Simulation summary

Compound	Symmetry	Case	Theory	Result	experiment
zircon (ZrSiO4)	-	temperature: 300	Boltzmann equation in r²SCAN	r²SCAN-calculated mean κ_ph at 300 K 21.1 W/m-K; lattice contribution to the thermal conductivity along the least conducting axis at 300 K, calculated by solving the BTE with the r²SCAN functional 19.75 W/m-K; lattice thermal conductivity anisotropy ratio κ_max/κ_min at 300 K (BTE, r2SCAN) 1.20; mean phonon Γ/ω at 300 K (r2SCAN BTE) 0.89 %; coherence fraction κ_C/(κ_P + κ_C) at 300 K from r2SCAN BTE calculations 1.73 %	thermal conductivity = 5.02 W/(m K) (zircon, ceramic, 298 K)
anatase (titanium dioxide)	-	temperature: 300	Boltzmann equation in r²SCAN	r²SCAN-calculated mean κ_ph at 300 K 9.9 W/m-K; lattice contribution to the thermal conductivity along the least conducting axis at 300 K, calculated by solving the BTE with the r²SCAN functional 5.79 W/m-K; lattice thermal conductivity anisotropy ratio κ_max/κ_min at 300 K (BTE, r2SCAN) 2.06; mean phonon Γ/ω at 300 K (r2SCAN BTE) 3.90 %; coherence fraction κ_C/(κ_P + κ_C) at 300 K from r2SCAN BTE calculations 6.00 %	TiO2 (anatase, I41/amd): thermal conductivity = 5.7 W/(m K) (300 nm polycrystalline sputtered film, through-thickness, electrical conductivity below 3 S/m, pulsed light heating thermoreflectance)
LaSmO2Te	I4mm	temperature: 300	Boltzmann equation in r²SCAN	r²SCAN-calculated mean κ_ph at 300 K 6.9 W/m-K; lattice contribution to the thermal conductivity along the least conducting axis at 300 K, calculated by solving the BTE with the r²SCAN functional 3.26 W/m-K; lattice thermal conductivity anisotropy ratio κ_max/κ_min at 300 K (BTE, r2SCAN) 2.69; mean phonon Γ/ω at 300 K (r2SCAN BTE) 1.50 %; coherence fraction κ_C/(κ_P + κ_C) at 300 K from r2SCAN BTE calculations 1.82 %	-
Be2PN3	Cc	temperature: 300	Boltzmann equation in r²SCAN	r²SCAN-calculated mean κ_ph at 300 K 137.0 W/m-K; lattice contribution to the thermal conductivity along the least conducting axis at 300 K, calculated by solving the BTE with the r²SCAN functional 119.97 W/m-K; lattice thermal conductivity anisotropy ratio κ_max/κ_min at 300 K (BTE, r2SCAN) 1.34; mean phonon Γ/ω at 300 K (r2SCAN BTE) 0.17 %	-
kesterite-type copper zinc germanium sulfide	-	temperature: 300	Boltzmann equation in r²SCAN	r²SCAN-calculated mean κ_ph at 300 K 8.4 W/m-K; lattice contribution to the thermal conductivity along the least conducting axis at 300 K, calculated by solving the BTE with the r²SCAN functional 8.39 W/m-K; lattice thermal conductivity anisotropy ratio κ_max/κ_min at 300 K (BTE, r2SCAN) 1.01; mean phonon Γ/ω at 300 K (r2SCAN BTE) 2.86 %; coherence fraction κ_C/(κ_P + κ_C) at 300 K from r2SCAN BTE calculations 1.70 %	-
PdPo7O16	C2	temperature: 300	Boltzmann equation in r²SCAN	r²SCAN-calculated mean κ_ph at 300 K 1.49 W/m-K; lattice contribution to the thermal conductivity along the least conducting axis at 300 K, calculated by solving the BTE with the r²SCAN functional 1.39 W/m-K; lattice thermal conductivity anisotropy ratio κ_max/κ_min at 300 K (BTE, r2SCAN) 1.20; average frequency-normalised phonon broadening at 300 K at the r2SCAN level 3.5 %; coherence fraction κ_C/(κ_P + κ_C) at 300 K from r2SCAN BTE calculations 40.65 %	-
gamma-Y2Si2O7	P21/c	temperature: 300	Boltzmann equation in r²SCAN	r²SCAN-calculated mean κ_ph at 300 K 5.7 W/m-K; lattice contribution to the thermal conductivity along the least conducting axis at 300 K, calculated by solving the BTE with the r²SCAN functional 5.34 W/m-K; lattice thermal conductivity anisotropy ratio κ_max/κ_min at 300 K (BTE, r2SCAN) 1.16; mean phonon Γ/ω at 300 K (r2SCAN BTE) 1.80 %; coherence fraction κ_C/(κ_P + κ_C) at 300 K from r2SCAN BTE calculations 6.67 %	Y2Si2O7 (C2/m): thermal conductivity = 5.4 W/(m K) (295 K)
K2NiH4	I4/mmm	temperature: 300	Boltzmann equation in r²SCAN	r²SCAN-calculated mean κ_ph at 300 K 3.87 W/m-K; lattice contribution to the thermal conductivity along the least conducting axis at 300 K, calculated by solving the BTE with the r²SCAN functional 3.86 W/m-K; lattice thermal conductivity anisotropy ratio κ_max/κ_min at 300 K (BTE, r2SCAN) 1.01; mean phonon Γ/ω at 300 K (r2SCAN BTE) 7.10 %; coherence fraction κ_C/(κ_P + κ_C) at 300 K from r2SCAN BTE calculations 6.00 %	-
Mg2Mo3O8	P63mc	temperature: 300	Boltzmann equation in r²SCAN	r²SCAN-calculated mean κ_ph at 300 K 19.0 W/m-K; lattice contribution to the thermal conductivity along the least conducting axis at 300 K, calculated by solving the BTE with the r²SCAN functional 12.10 W/m-K; lattice thermal conductivity anisotropy ratio κ_max/κ_min at 300 K (BTE, r2SCAN) 1.85; mean phonon Γ/ω at 300 K (r2SCAN BTE) 0.78 %; coherence fraction κ_C/(κ_P + κ_C) at 300 K from r2SCAN BTE calculations 1.82 %	-
LiNbO2	P63/mmc	temperature: 300	Boltzmann equation in r²SCAN	r²SCAN-calculated mean κ_ph at 300 K 19.9 W/m-K; lattice contribution to the thermal conductivity along the least conducting axis at 300 K, calculated by solving the BTE with the r²SCAN functional 5.26 W/m-K; lattice thermal conductivity anisotropy ratio κ_max/κ_min at 300 K (BTE, r2SCAN) 5.17; mean phonon Γ/ω at 300 K (r2SCAN BTE) 1.61 %; coherence fraction κ_C/(κ_P + κ_C) at 300 K from r2SCAN BTE calculations 0.83 %	-
PtGe2O6	P42/mnm	temperature: 300	Boltzmann equation in r²SCAN	r²SCAN-calculated mean κ_ph at 300 K 35.9 W/m-K; lattice contribution to the thermal conductivity along the least conducting axis at 300 K, calculated by solving the BTE with the r²SCAN functional 31.77 W/m-K; lattice thermal conductivity anisotropy ratio κ_max/κ_min at 300 K (BTE, r2SCAN) 1.39; mean phonon Γ/ω at 300 K (r2SCAN BTE) 0.69 %; coherence fraction κ_C/(κ_P + κ_C) at 300 K from r2SCAN BTE calculations 1.19 %	-
delafossite copper indium oxide	R-3m	temperature: 300	Boltzmann equation in r²SCAN	r²SCAN-calculated mean κ_ph at 300 K 30.0 W/m-K; lattice contribution to the thermal conductivity along the least conducting axis at 300 K, calculated by solving the BTE with the r²SCAN functional 26.53 W/m-K; lattice thermal conductivity anisotropy ratio κ_max/κ_min at 300 K (BTE, r2SCAN) 1.40; mean phonon Γ/ω at 300 K (r2SCAN BTE) 1.11 %; coherence fraction κ_C/(κ_P + κ_C) at 300 K from r2SCAN BTE calculations 0.37 %	-